First-principles data

Task: estimate the r2SCAN result for Ti2Al (I4/mcm).
Answer: site magnetic moment (max.) 0.69 μ_B, μ_0M_s 0.00 T, absolute spin polarisation at the Fermi level 0.00 % and magnetic energy difference ΔE = E_other − EFM (lowest-energy other order) -18 meV per magnetic atom

Task: estimate the r2SCAN result for the (110) surface plane of Fe2BeSi (I4/mmm).
Answer: specific surface energy 2.40 J/m²

Task: estimate the HSE06 result for Ca3(BO3)2 (R-3c).
Answer: calculated E_gap 6.75 eV

Task: estimate the r2SCAN, for its lowest face result for zinc blende BeS (F-43m).
Answer: E_surf 0.70 J/m² and surface ionization energy 6.76 eV

Task: estimate the r2SCAN+rVV10 result for stannite-type Cu2MnGeTe4.
Answer: magnetization M 0.00 Bohr magnetons per atom

Task: estimate the r2SCAN result for the (010) surface plane of Ho2PSe (Pmmn) (remark: on (010), next to Ho).
Answer: dissociative chemisorption energy of NH3 with fragments on neighbouring sites at the r²SCAN level -0.40 eV

Q: What does r2SCAN give for KBeAsO4 (I-4)?
A: The ρ_calc is 3.19 g/cm3, the energy relative to competing phases is 14 meV/atom and the energy of cohesion is 4.78 eV atom⁻¹.

Q: What does r2SCAN give for the (311) surface plane of CoAl2 (Fm-3m) (ISPIN = 1)?
A: The work function Φ is 4.30 eV.

Q: What does r2SCAN give for the (001) surface plane of Cu2CdSiSe4 (I-42m)?
A: The r2SCAN energy change on adsorption of CH4 without dissociation is -0.07 eV.

Task: estimate the r2SCAN result for the (101) surface plane of TaPt (P4/mmm).
Answer: specific surface energy 2.35 J/m²

Task: estimate the HSE06 result for Zn17RhW18N36 (C2/m).
Answer: calculated E_gap 0.84 eV

Task: estimate the r2SCAN result for ThPt2Zn4 (P42/mnm).
Answer: enthalpy of formation -0.73 eV atom⁻¹

Q: What does HSE06 give for Sr2ZnTeO6 (C2/m)?
A: The calculated Eg^dir is 3.54 eV.
In experiments on it, the band gap is 4.14 eV (powder, 298 K, diffuse reflectance).

Task: estimate the r2SCANh result for Mg15CrS16 (I4/mmm) (remark: the magnetic order is undecided).
Answer: magnetization M 0.12 Bohr magnetons per atom

Task: estimate the the study of doping limits (r2SCAN, against HSE06's band edges) result for BaTi4O9 (Pmmn).
Answer: n-type pinning energy below the CBM 0.42 eV

Task: estimate the r2SCAN result for Co3Ni4 (I4/mmm).
Answer: equilibrium crystal shape (ECS) elongation 1, flatness of the equilibrium crystal shape 1, area-weighted mean surface energy from the Wulff construction 2.36 J/m², E_form (5 nm NP) 0.198 eV atom⁻¹ and sphericity of the Wulff shape 0.94